[r2SCAN+rVV10+SOC] Na3In2GaO6 in P-31m, uniaxially strained by +2% along [0001], zero transverse strain: theoretical smallest valence-to-conduction band gap at the same k-point = 2.802 eV
[HSE06+D3(BJ)] 4H-SnS2 in P63mc, at 1.5 GPa: theoretical smallest valence-to-conduction band gap at the same k-point = 2.336 eV; vs measured: SnS2 (P-3m1) at ambient pressure: smallest direct gap = 2.88 eV (optical measurement)
[GW (G₀W₀@r2SCAN)] In2GaF5 in I4mm, -1% axial strain in the [110] direction: theoretical smallest valence-to-conduction band gap at the same k-point = 4.973 eV
[HSE06] ScN (scandium(III) nitride) in P63/mmc, in the YN lattice: theoretical smallest valence-to-conduction band gap at the same k-point = 2.409 eV; vs measured: unstrained ScN (rock-salt, Fm-3m): smallest direct gap = 2.1 eV
[M06-SX] MgTlF3 in Pm-3m: theoretical smallest valence-to-conduction band gap at the same k-point = 5.604 eV
[B1WC] YIn2AlN4 in Cmmm: theoretical smallest valence-to-conduction band gap at the same k-point = 1.413 eV
[PBE0] Li2MgBr4 in Cmmm, sheared by +1.5% between the [100] and [001] axes: theoretical smallest valence-to-conduction band gap at the same k-point = 6.531 eV, ΔE vs. the undeformed cell = 0.151 meV/atom, stress in shear = 0.135 GPa
[HSE06] ZnWO4 in P2/c: theoretical smallest valence-to-conduction band gap at the same k-point = 4.443 eV
[TASK] InAl3As4 in R3m: theoretical smallest valence-to-conduction band gap at the same k-point = 2.353 eV
[DD-RSH-CAM+SOC] Bi3InS6 in R3m, +4.5% biaxial strain in the (0001) plane, other dimensions held: theoretical smallest valence-to-conduction band gap at the same k-point = 0.933 eV
[SG4] Pb2CdS3 in Immm, +4.5% biaxial strain in the (001) plane: theoretical smallest valence-to-conduction band gap at the same k-point = 1.011 eV
[DD-PBE0] LaAuO2 in R-3m: theoretical smallest valence-to-conduction band gap at the same k-point = 4.217 eV
[B3LYP] Pb2Be2SSe3 in P3m1: theoretical smallest valence-to-conduction band gap at the same k-point = 1.708 eV
[DD-r2SCANH] MgCdZn2S4 in P-42m, -2% biaxial strain in the (001) plane: theoretical smallest valence-to-conduction band gap at the same k-point = 3.813 eV
[GGA-PBEsol] CsHO in Cmc21: theoretical smallest valence-to-conduction band gap at the same k-point = 3.889 eV
[HSE12s] α-calcium difluoride, -0.75% axial strain in the [111] direction: theoretical smallest valence-to-conduction band gap at the same k-point = 10.22 eV; vs measured: unstrained CaF2 (Fm-3m): smallest direct gap = 12.1 eV (far-UV reflectance)
[r2SCAN+rVV10] LaScO3 (lanthanum scandium oxide) in P63/mmc: theoretical smallest valence-to-conduction band gap at the same k-point = 3.825 eV; vs measured: LaScO3 (Pnma): band gap = 6.0 eV (onset of optical conductivity)
[r²SCAN] MgZnTe2 in I-42d, ε_biax = +0.5% in the (110) plane: theoretical smallest valence-to-conduction band gap at the same k-point = 2.365 eV
[HSE06] IrGaS in Pmn21: theoretical smallest valence-to-conduction band gap at the same k-point = 1.558 eV
[HSE06] InGaAl4N3P3 in Cm, -3% axial strain in the [100] direction: theoretical smallest valence-to-conduction band gap at the same k-point = 1.429 eV, ΔE vs. the undeformed cell = 7.638 meV/atom, axial stress under uniaxial loading (tensile positive) = -5.104 GPa
[DD-r2SCANH] CdSbSe3 in R-3: theoretical smallest valence-to-conduction band gap at the same k-point = 1.605 eV
[r2SCAN50] AsOF in Pna21, +3% axial strain in the [001] direction: theoretical smallest valence-to-conduction band gap at the same k-point = 8.489 eV
[r²SCAN] InGaAl2N4 in R3m: theoretical smallest valence-to-conduction band gap at the same k-point = 1.434 eV
[GW (G₀W₀@r2SCAN)] MgCdTe2 in P-4m2, ε_biax = -1.2% in the (001) plane: theoretical smallest valence-to-conduction band gap at the same k-point = 2.706 eV